Computed values

[Boltzmann equation in PET-OMat, on a structure that the potential relaxed and DFT didn't] CeHf7O16 (space group P1), temperature: 300: coherence (tunnelling) conductivity normalised to total κ_L at room temperature (BTE, MLIP force constants) = 15.76 %, Γ_4ph/Γ_total of heat-carrying modes (300 K, BTE, ML potential) = 3.6 %, phonon MFP at 50% of cumulative κ_L at room temperature from the Boltzmann transport equation with an MLIP = 21.5 nm, aa component of the lattice thermal conductivity tensor at room temperature (phonon Boltzmann equation, ML interatomic potential) = 4.49 W/(m·K), κ_lat along the b axis at room temperature from the phonon Boltzmann equation with a machine-learned potential = 3.63 W/(m·K), lattice thermal conductivity along the c axis at room temperature (BTE, MLIP) = 5.14 W/(m·K)
[Boltzmann equation in PET-MAD, on a structure that the potential relaxed and DFT didn't] BeSiAsP (space group Pmm2), temperature: 300: coherence (tunnelling) conductivity normalised to total κ_L at room temperature (BTE, MLIP force constants) = 0.02 %, Γ_4ph/Γ_total of heat-carrying modes (300 K, BTE, ML potential) = 6.9 %, phonon MFP at 50% of cumulative κ_L at room temperature from the Boltzmann transport equation with an MLIP = 579.1 nm, aa component of the lattice thermal conductivity tensor at room temperature (phonon Boltzmann equation, ML interatomic potential) = 130.84 W/(m·K), κ_lat along the b axis at room temperature from the phonon Boltzmann equation with a machine-learned potential = 144.91 W/(m·K), lattice thermal conductivity along the c axis at room temperature (BTE, MLIP) = 85.34 W/(m·K)
[Boltzmann equation in PET-OMat, on a structure that the potential relaxed and DFT didn't] Mg3NiO4 (space group Pm-3m), temperature: 300, grain: 20: coherence (tunnelling) conductivity normalised to total κ_L at room temperature (BTE, MLIP force constants) = 2.21 %, Γ_4ph/Γ_total of heat-carrying modes (300 K, BTE, ML potential) = 6.9 %, phonon MFP at 50% of cumulative κ_L at room temperature from the Boltzmann transport equation with an MLIP = 98.8 nm, aa component of the lattice thermal conductivity tensor at room temperature (phonon Boltzmann equation, ML interatomic potential) = 27.03 W/(m·K), κ_lat along the b axis at room temperature from the phonon Boltzmann equation with a machine-learned potential = 27.03 W/(m·K), lattice thermal conductivity along the c axis at room temperature (BTE, MLIP) = 27.03 W/(m·K)
[Boltzmann equation in PET-MAD, on a structure that the potential relaxed and DFT didn't] LiLuFeH6 (space group P63mc), temperature: 300: coherence (tunnelling) conductivity normalised to total κ_L at room temperature (BTE, MLIP force constants) = 2.00 %, Γ_4ph/Γ_total of heat-carrying modes (300 K, BTE, ML potential) = 7.0 %, phonon MFP at 50% of cumulative κ_L at room temperature from the Boltzmann transport equation with an MLIP = 51.5 nm, aa component of the lattice thermal conductivity tensor at room temperature (phonon Boltzmann equation, ML interatomic potential) = 8.02 W/(m·K), κ_lat along the b axis at room temperature from the phonon Boltzmann equation with a machine-learned potential = 8.02 W/(m·K), lattice thermal conductivity along the c axis at room temperature (BTE, MLIP) = 8.43 W/(m·K)
[Boltzmann equation in PET-MAD, on a structure that the potential relaxed and DFT didn't] CuBe2BS4 (space group I-42m), temperature: 300: coherence (tunnelling) conductivity normalised to total κ_L at room temperature (BTE, MLIP force constants) = 1.09 %, Γ_4ph/Γ_total of heat-carrying modes (300 K, BTE, ML potential) = 7.7 %, phonon MFP at 50% of cumulative κ_L at room temperature from the Boltzmann transport equation with an MLIP = 187.5 nm, aa component of the lattice thermal conductivity tensor at room temperature (phonon Boltzmann equation, ML interatomic potential) = 18.85 W/(m·K), κ_lat along the b axis at room temperature from the phonon Boltzmann equation with a machine-learned potential = 18.85 W/(m·K), lattice thermal conductivity along the c axis at room temperature (BTE, MLIP) = 18.80 W/(m·K)
[Boltzmann equation in PET-MAD, on a structure that the potential relaxed and DFT didn't] Be2Si5N8 (space group P-42m), temperature: 300: coherence (tunnelling) conductivity normalised to total κ_L at room temperature (BTE, MLIP force constants) = 0.18 %, Γ_4ph/Γ_total of heat-carrying modes (300 K, BTE, ML potential) = 1.5 %, phonon MFP at 50% of cumulative κ_L at room temperature from the Boltzmann transport equation with an MLIP = 188.6 nm, aa component of the lattice thermal conductivity tensor at room temperature (phonon Boltzmann equation, ML interatomic potential) = 163.50 W/(m·K), κ_lat along the b axis at room temperature from the phonon Boltzmann equation with a machine-learned potential = 163.50 W/(m·K), lattice thermal conductivity along the c axis at room temperature (BTE, MLIP) = 118.28 W/(m·K)
[Boltzmann equation in PET-MAD, on a structure that the potential relaxed and DFT didn't] Ag3Sn2Ge3P6 (space group I-43m), temperature: 300: coherence (tunnelling) conductivity normalised to total κ_L at room temperature (BTE, MLIP force constants) = 39.32 %, Γ_4ph/Γ_total of heat-carrying modes (300 K, BTE, ML potential) = 15.7 %, phonon MFP at 50% of cumulative κ_L at room temperature from the Boltzmann transport equation with an MLIP = 7.6 nm, aa component of the lattice thermal conductivity tensor at room temperature (phonon Boltzmann equation, ML interatomic potential) = 0.58 W/(m·K), κ_lat along the b axis at room temperature from the phonon Boltzmann equation with a machine-learned potential = 0.58 W/(m·K), lattice thermal conductivity along the c axis at room temperature (BTE, MLIP) = 0.58 W/(m·K)
[Boltzmann equation in PET-MAD, on a structure that the potential relaxed and DFT didn't] ordered GeAs1.5P0.5 (space group Cm), temperature: 300: coherence (tunnelling) conductivity normalised to total κ_L at room temperature (BTE, MLIP force constants) = 0.31 %, Γ_4ph/Γ_total of heat-carrying modes (300 K, BTE, ML potential) = 7.4 %, phonon MFP at 50% of cumulative κ_L at room temperature from the Boltzmann transport equation with an MLIP = 112.6 nm, aa component of the lattice thermal conductivity tensor at room temperature (phonon Boltzmann equation, ML interatomic potential) = 14.55 W/(m·K), κ_lat along the b axis at room temperature from the phonon Boltzmann equation with a machine-learned potential = 13.60 W/(m·K), lattice thermal conductivity along the c axis at room temperature (BTE, MLIP) = 1.46 W/(m·K)
[Boltzmann equation in PET-MAD, on a structure that the potential relaxed and DFT didn't] LuZnHfN3 (space group R3m), temperature: 300: coherence (tunnelling) conductivity normalised to total κ_L at room temperature (BTE, MLIP force constants) = 2.00 %, Γ_4ph/Γ_total of heat-carrying modes (300 K, BTE, ML potential) = 8.0 %, phonon MFP at 50% of cumulative κ_L at room temperature from the Boltzmann transport equation with an MLIP = 47.3 nm, aa component of the lattice thermal conductivity tensor at room temperature (phonon Boltzmann equation, ML interatomic potential) = 11.99 W/(m·K), κ_lat along the b axis at room temperature from the phonon Boltzmann equation with a machine-learned potential = 11.99 W/(m·K), lattice thermal conductivity along the c axis at room temperature (BTE, MLIP) = 9.87 W/(m·K)
[Boltzmann equation in PET-MAD, on a structure that the potential relaxed and DFT didn't] CuPd3O4 (space group Cmmm), temperature: 300: coherence (tunnelling) conductivity normalised to total κ_L at room temperature (BTE, MLIP force constants) = 0.36 %, Γ_4ph/Γ_total of heat-carrying modes (300 K, BTE, ML potential) = 8.3 %, phonon MFP at 50% of cumulative κ_L at room temperature from the Boltzmann transport equation with an MLIP = 104.4 nm, aa component of the lattice thermal conductivity tensor at room temperature (phonon Boltzmann equation, ML interatomic potential) = 36.60 W/(m·K), κ_lat along the b axis at room temperature from the phonon Boltzmann equation with a machine-learned potential = 53.70 W/(m·K), lattice thermal conductivity along the c axis at room temperature (BTE, MLIP) = 45.22 W/(m·K)
[Boltzmann equation in PET-MAD, on a structure that the potential relaxed and DFT didn't] ordered OsGa2.5Al0.5 (space group Cmm2), temperature: 300: coherence (tunnelling) conductivity normalised to total κ_L at room temperature (BTE, MLIP force constants) = 3.91 %, Γ_4ph/Γ_total of heat-carrying modes (300 K, BTE, ML potential) = 4.3 %, phonon MFP at 50% of cumulative κ_L at room temperature from the Boltzmann transport equation with an MLIP = 61.7 nm, aa component of the lattice thermal conductivity tensor at room temperature (phonon Boltzmann equation, ML interatomic potential) = 5.54 W/(m·K), κ_lat along the b axis at room temperature from the phonon Boltzmann equation with a machine-learned potential = 5.91 W/(m·K), lattice thermal conductivity along the c axis at room temperature (BTE, MLIP) = 4.32 W/(m·K)
[Boltzmann equation in PET-MAD, on a structure that the potential relaxed and DFT didn't] ZnBe4Te5 (space group I-4m2), temperature: 300: coherence (tunnelling) conductivity normalised to total κ_L at room temperature (BTE, MLIP force constants) = 0.00 %, Γ_4ph/Γ_total of heat-carrying modes (300 K, BTE, ML potential) = 9.0 %, phonon MFP at 50% of cumulative κ_L at room temperature from the Boltzmann transport equation with an MLIP = 140.0 nm, aa component of the lattice thermal conductivity tensor at room temperature (phonon Boltzmann equation, ML interatomic potential) = 33.36 W/(m·K), κ_lat along the b axis at room temperature from the phonon Boltzmann equation with a machine-learned potential = 33.36 W/(m·K), lattice thermal conductivity along the c axis at room temperature (BTE, MLIP) = 18.18 W/(m·K)
[Boltzmann equation in PET-MAD, on a structure that the potential relaxed and DFT didn't] Na2MgNbS2F3 (space group P-6m2), temperature: 300: coherence (tunnelling) conductivity normalised to total κ_L at room temperature (BTE, MLIP force constants) = 3.49 %, Γ_4ph/Γ_total of heat-carrying modes (300 K, BTE, ML potential) = 10.9 %, phonon MFP at 50% of cumulative κ_L at room temperature from the Boltzmann transport equation with an MLIP = 14.6 nm, aa component of the lattice thermal conductivity tensor at room temperature (phonon Boltzmann equation, ML interatomic potential) = 7.73 W/(m·K), κ_lat along the b axis at room temperature from the phonon Boltzmann equation with a machine-learned potential = 7.73 W/(m·K), lattice thermal conductivity along the c axis at room temperature (BTE, MLIP) = 2.81 W/(m·K)
[Boltzmann equation in PET-MAD, on a structure that the potential relaxed and DFT didn't] Ca2PtO4 (space group Pbam), temperature: 300: coherence (tunnelling) conductivity normalised to total κ_L at room temperature (BTE, MLIP force constants) = 1.81 %, Γ_4ph/Γ_total of heat-carrying modes (300 K, BTE, ML potential) = 7.0 %, phonon MFP at 50% of cumulative κ_L at room temperature from the Boltzmann transport equation with an MLIP = 42.0 nm, aa component of the lattice thermal conductivity tensor at room temperature (phonon Boltzmann equation, ML interatomic potential) = 7.81 W/(m·K), κ_lat along the b axis at room temperature from the phonon Boltzmann equation with a machine-learned potential = 11.49 W/(m·K), lattice thermal conductivity along the c axis at room temperature (BTE, MLIP) = 28.65 W/(m·K)
[Boltzmann equation in PET-MAD, on a structure that the potential relaxed and DFT didn't] CuB3SeS3 (space group C2/m), temperature: 300: coherence (tunnelling) conductivity normalised to total κ_L at room temperature (BTE, MLIP force constants) = 4.90 %, Γ_4ph/Γ_total of heat-carrying modes (300 K, BTE, ML potential) = 8.9 %, phonon MFP at 50% of cumulative κ_L at room temperature from the Boltzmann transport equation with an MLIP = 11.2 nm, aa component of the lattice thermal conductivity tensor at room temperature (phonon Boltzmann equation, ML interatomic potential) = 3.01 W/(m·K), κ_lat along the b axis at room temperature from the phonon Boltzmann equation with a machine-learned potential = 8.38 W/(m·K), lattice thermal conductivity along the c axis at room temperature (BTE, MLIP) = 3.46 W/(m·K)
[Boltzmann equation in PET-MAD, on a structure that the potential relaxed and DFT didn't] ordered Hg0.5Cd0.25Zn0.25Te (space group I-42m), temperature: 300: coherence (tunnelling) conductivity normalised to total κ_L at room temperature (BTE, MLIP force constants) = 5.26 %, Γ_4ph/Γ_total of heat-carrying modes (300 K, BTE, ML potential) = 28.0 %, phonon MFP at 50% of cumulative κ_L at room temperature from the Boltzmann transport equation with an MLIP = 54.8 nm, aa component of the lattice thermal conductivity tensor at room temperature (phonon Boltzmann equation, ML interatomic potential) = 1.50 W/(m·K), κ_lat along the b axis at room temperature from the phonon Boltzmann equation with a machine-learned potential = 1.50 W/(m·K), lattice thermal conductivity along the c axis at room temperature (BTE, MLIP) = 1.18 W/(m·K)
[Boltzmann equation in PET-MAD, on a structure that the potential relaxed and DFT didn't] aluminium arsenate (space group I41md), temperature: 300: coherence (tunnelling) conductivity normalised to total κ_L at room temperature (BTE, MLIP force constants) = 2.11 %, Γ_4ph/Γ_total of heat-carrying modes (300 K, BTE, ML potential) = 2.2 %, phonon MFP at 50% of cumulative κ_L at room temperature from the Boltzmann transport equation with an MLIP = 67.6 nm, aa component of the lattice thermal conductivity tensor at room temperature (phonon Boltzmann equation, ML interatomic potential) = 24.49 W/(m·K), κ_lat along the b axis at room temperature from the phonon Boltzmann equation with a machine-learned potential = 24.49 W/(m·K), lattice thermal conductivity along the c axis at room temperature (BTE, MLIP) = 31.33 W/(m·K)
[Boltzmann equation in PET-MAD, on a structure that the potential relaxed and DFT didn't] ZnBeS2 (space group P3m1), temperature: 300: coherence (tunnelling) conductivity normalised to total κ_L at room temperature (BTE, MLIP force constants) = 0.00 %, Γ_4ph/Γ_total of heat-carrying modes (300 K, BTE, ML potential) = 7.0 %, phonon MFP at 50% of cumulative κ_L at room temperature from the Boltzmann transport equation with an MLIP = 145.4 nm, aa component of the lattice thermal conductivity tensor at room temperature (phonon Boltzmann equation, ML interatomic potential) = 30.25 W/(m·K), κ_lat along the b axis at room temperature from the phonon Boltzmann equation with a machine-learned potential = 30.25 W/(m·K), lattice thermal conductivity along the c axis at room temperature (BTE, MLIP) = 23.59 W/(m·K)
[Boltzmann equation in PET-MAD, on a structure that the potential relaxed and DFT didn't] BaZn2Ga2P4 (space group P4/m), temperature: 300: coherence (tunnelling) conductivity normalised to total κ_L at room temperature (BTE, MLIP force constants) = 24.28 %, Γ_4ph/Γ_total of heat-carrying modes (300 K, BTE, ML potential) = 12.8 %, phonon MFP at 50% of cumulative κ_L at room temperature from the Boltzmann transport equation with an MLIP = 3.1 nm, aa component of the lattice thermal conductivity tensor at room temperature (phonon Boltzmann equation, ML interatomic potential) = 0.58 W/(m·K), κ_lat along the b axis at room temperature from the phonon Boltzmann equation with a machine-learned potential = 0.58 W/(m·K), lattice thermal conductivity along the c axis at room temperature (BTE, MLIP) = 1.77 W/(m·K)
[Boltzmann equation in PET-MAD, on a structure that the potential relaxed and DFT didn't] MgZrN2 (space group R-3m), temperature: 300: coherence (tunnelling) conductivity normalised to total κ_L at room temperature (BTE, MLIP force constants) = 1.71 %, Γ_4ph/Γ_total of heat-carrying modes (300 K, BTE, ML potential) = 7.5 %, phonon MFP at 50% of cumulative κ_L at room temperature from the Boltzmann transport equation with an MLIP = 34.2 nm, aa component of the lattice thermal conductivity tensor at room temperature (phonon Boltzmann equation, ML interatomic potential) = 18.47 W/(m·K), κ_lat along the b axis at room temperature from the phonon Boltzmann equation with a machine-learned potential = 18.47 W/(m·K), lattice thermal conductivity along the c axis at room temperature (BTE, MLIP) = 11.39 W/(m·K)
[Boltzmann equation in PET-MAD, on a structure that the potential relaxed and DFT didn't] zinc rhodium oxide (space group Fd-3m), temperature: 300: coherence (tunnelling) conductivity normalised to total κ_L at room temperature (BTE, MLIP force constants) = 1.04 %, Γ_4ph/Γ_total of heat-carrying modes (300 K, BTE, ML potential) = 6.8 %, phonon MFP at 50% of cumulative κ_L at room temperature from the Boltzmann transport equation with an MLIP = 146.1 nm, aa component of the lattice thermal conductivity tensor at room temperature (phonon Boltzmann equation, ML interatomic potential) = 46.03 W/(m·K), κ_lat along the b axis at room temperature from the phonon Boltzmann equation with a machine-learned potential = 46.03 W/(m·K), lattice thermal conductivity along the c axis at room temperature (BTE, MLIP) = 46.03 W/(m·K)
[Boltzmann equation in PET-MAD, on a structure that the potential relaxed and DFT didn't] ordered Mg0.5Cd0.5S (space group P-4m2), temperature: 300: coherence (tunnelling) conductivity normalised to total κ_L at room temperature (BTE, MLIP force constants) = 1.16 %, Γ_4ph/Γ_total of heat-carrying modes (300 K, BTE, ML potential) = 13.6 %, phonon MFP at 50% of cumulative κ_L at room temperature from the Boltzmann transport equation with an MLIP = 94.3 nm, aa component of the lattice thermal conductivity tensor at room temperature (phonon Boltzmann equation, ML interatomic potential) = 10.09 W/(m·K), κ_lat along the b axis at room temperature from the phonon Boltzmann equation with a machine-learned potential = 10.09 W/(m·K), lattice thermal conductivity along the c axis at room temperature (BTE, MLIP) = 6.16 W/(m·K)
[Boltzmann equation in PET-MAD, on a structure that the potential relaxed and DFT didn't] CdGaPTe (space group R3m), temperature: 300: coherence (tunnelling) conductivity normalised to total κ_L at room temperature (BTE, MLIP force constants) = 0.74 %, Γ_4ph/Γ_total of heat-carrying modes (300 K, BTE, ML potential) = 16.5 %, phonon MFP at 50% of cumulative κ_L at room temperature from the Boltzmann transport equation with an MLIP = 67.4 nm, aa component of the lattice thermal conductivity tensor at room temperature (phonon Boltzmann equation, ML interatomic potential) = 6.88 W/(m·K), κ_lat along the b axis at room temperature from the phonon Boltzmann equation with a machine-learned potential = 6.88 W/(m·K), lattice thermal conductivity along the c axis at room temperature (BTE, MLIP) = 3.47 W/(m·K)
[Boltzmann equation in PET-MAD, on a structure that the potential relaxed and DFT didn't] zinc gallate (space group Fd-3m), temperature: 300: coherence (tunnelling) conductivity normalised to total κ_L at room temperature (BTE, MLIP force constants) = 3.67 %, Γ_4ph/Γ_total of heat-carrying modes (300 K, BTE, ML potential) = 3.1 %, phonon MFP at 50% of cumulative κ_L at room temperature from the Boltzmann transport equation with an MLIP = 115.7 nm, aa component of the lattice thermal conductivity tensor at room temperature (phonon Boltzmann equation, ML interatomic potential) = 21.23 W/(m·K), κ_lat along the b axis at room temperature from the phonon Boltzmann equation with a machine-learned potential = 21.23 W/(m·K), lattice thermal conductivity along the c axis at room temperature (BTE, MLIP) = 21.23 W/(m·K) [experiment: thermal conductivity = 19.46 W/(m K) (polycrystal, 295 K), thermal conductivity = 22.13 W/(m K) (spinel, single crystal, 298 K)]
[Boltzmann equation in PET-MAD, on a structure that the potential relaxed and DFT didn't] K2ZnV2O7 (space group P-421m), temperature: 300: coherence (tunnelling) conductivity normalised to total κ_L at room temperature (BTE, MLIP force constants) = 44.10 %, Γ_4ph/Γ_total of heat-carrying modes (300 K, BTE, ML potential) = 18.9 %, phonon MFP at 50% of cumulative κ_L at room temperature from the Boltzmann transport equation with an MLIP = 4.6 nm, aa component of the lattice thermal conductivity tensor at room temperature (phonon Boltzmann equation, ML interatomic potential) = 1.00 W/(m·K), κ_lat along the b axis at room temperature from the phonon Boltzmann equation with a machine-learned potential = 1.00 W/(m·K), lattice thermal conductivity along the c axis at room temperature (BTE, MLIP) = 0.56 W/(m·K)
[Boltzmann equation in PET-MAD, on a structure that the potential relaxed and DFT didn't] PtSnS (space group Pca21), temperature: 300: coherence (tunnelling) conductivity normalised to total κ_L at room temperature (BTE, MLIP force constants) = 0.00 %, Γ_4ph/Γ_total of heat-carrying modes (300 K, BTE, ML potential) = 5.0 %, phonon MFP at 50% of cumulative κ_L at room temperature from the Boltzmann transport equation with an MLIP = 118.9 nm, aa component of the lattice thermal conductivity tensor at room temperature (phonon Boltzmann equation, ML interatomic potential) = 17.16 W/(m·K), κ_lat along the b axis at room temperature from the phonon Boltzmann equation with a machine-learned potential = 13.86 W/(m·K), lattice thermal conductivity along the c axis at room temperature (BTE, MLIP) = 17.11 W/(m·K)
[Boltzmann equation in PET-MAD, on a structure that the potential relaxed and DFT didn't] ZnBe4Se5 (space group R3m), temperature: 300: coherence (tunnelling) conductivity normalised to total κ_L at room temperature (BTE, MLIP force constants) = 0.47 %, Γ_4ph/Γ_total of heat-carrying modes (300 K, BTE, ML potential) = 8.1 %, phonon MFP at 50% of cumulative κ_L at room temperature from the Boltzmann transport equation with an MLIP = 88.2 nm, aa component of the lattice thermal conductivity tensor at room temperature (phonon Boltzmann equation, ML interatomic potential) = 39.15 W/(m·K), κ_lat along the b axis at room temperature from the phonon Boltzmann equation with a machine-learned potential = 39.15 W/(m·K), lattice thermal conductivity along the c axis at room temperature (BTE, MLIP) = 18.33 W/(m·K)
[Boltzmann equation in PET-MAD, on a structure that the potential relaxed and DFT didn't] TlZn4TaO7 (space group P63mc), temperature: 300: coherence (tunnelling) conductivity normalised to total κ_L at room temperature (BTE, MLIP force constants) = 7.68 %, Γ_4ph/Γ_total of heat-carrying modes (300 K, BTE, ML potential) = 7.3 %, phonon MFP at 50% of cumulative κ_L at room temperature from the Boltzmann transport equation with an MLIP = 21.7 nm, aa component of the lattice thermal conductivity tensor at room temperature (phonon Boltzmann equation, ML interatomic potential) = 4.36 W/(m·K), κ_lat along the b axis at room temperature from the phonon Boltzmann equation with a machine-learned potential = 4.36 W/(m·K), lattice thermal conductivity along the c axis at room temperature (BTE, MLIP) = 3.44 W/(m·K)
[Boltzmann equation in PET-MAD, on a structure that the potential relaxed and DFT didn't] CsK2VSe4 (space group Pnma), temperature: 300: coherence (tunnelling) conductivity normalised to total κ_L at room temperature (BTE, MLIP force constants) = 40.86 %, Γ_4ph/Γ_total of heat-carrying modes (300 K, BTE, ML potential) = 17.4 %, phonon MFP at 50% of cumulative κ_L at room temperature from the Boltzmann transport equation with an MLIP = 7.9 nm, aa component of the lattice thermal conductivity tensor at room temperature (phonon Boltzmann equation, ML interatomic potential) = 0.36 W/(m·K), κ_lat along the b axis at room temperature from the phonon Boltzmann equation with a machine-learned potential = 0.31 W/(m·K), lattice thermal conductivity along the c axis at room temperature (BTE, MLIP) = 0.29 W/(m·K)
[Boltzmann equation in PET-MAD, on a structure that the potential relaxed and DFT didn't] Li3BaYCd2Sb4 (space group P21/m), temperature: 300: coherence (tunnelling) conductivity normalised to total κ_L at room temperature (BTE, MLIP force constants) = 16.41 %, Γ_4ph/Γ_total of heat-carrying modes (300 K, BTE, ML potential) = 17.8 %, phonon MFP at 50% of cumulative κ_L at room temperature from the Boltzmann transport equation with an MLIP = 22.1 nm, aa component of the lattice thermal conductivity tensor at room temperature (phonon Boltzmann equation, ML interatomic potential) = 1.22 W/(m·K), κ_lat along the b axis at room temperature from the phonon Boltzmann equation with a machine-learned potential = 1.33 W/(m·K), lattice thermal conductivity along the c axis at room temperature (BTE, MLIP) = 0.94 W/(m·K)
[Boltzmann equation in PET-MAD, on a structure that the potential relaxed and DFT didn't] SrAl2GeO6 (space group R-3), temperature: 300: coherence (tunnelling) conductivity normalised to total κ_L at room temperature (BTE, MLIP force constants) = 3.78 %, Γ_4ph/Γ_total of heat-carrying modes (300 K, BTE, ML potential) = 3.3 %, phonon MFP at 50% of cumulative κ_L at room temperature from the Boltzmann transport equation with an MLIP = 20.2 nm, aa component of the lattice thermal conductivity tensor at room temperature (phonon Boltzmann equation, ML interatomic potential) = 11.17 W/(m·K), κ_lat along the b axis at room temperature from the phonon Boltzmann equation with a machine-learned potential = 11.17 W/(m·K), lattice thermal conductivity along the c axis at room temperature (BTE, MLIP) = 6.87 W/(m·K)
[Boltzmann equation in PET-MAD, on a structure that the potential relaxed and DFT didn't] In2Te3S2 (space group C2/m), temperature: 300: coherence (tunnelling) conductivity normalised to total κ_L at room temperature (BTE, MLIP force constants) = 3.00 %, Γ_4ph/Γ_total of heat-carrying modes (300 K, BTE, ML potential) = 16.0 %, phonon MFP at 50% of cumulative κ_L at room temperature from the Boltzmann transport equation with an MLIP = 17.2 nm, aa component of the lattice thermal conductivity tensor at room temperature (phonon Boltzmann equation, ML interatomic potential) = 0.77 W/(m·K), κ_lat along the b axis at room temperature from the phonon Boltzmann equation with a machine-learned potential = 6.09 W/(m·K), lattice thermal conductivity along the c axis at room temperature (BTE, MLIP) = 0.51 W/(m·K)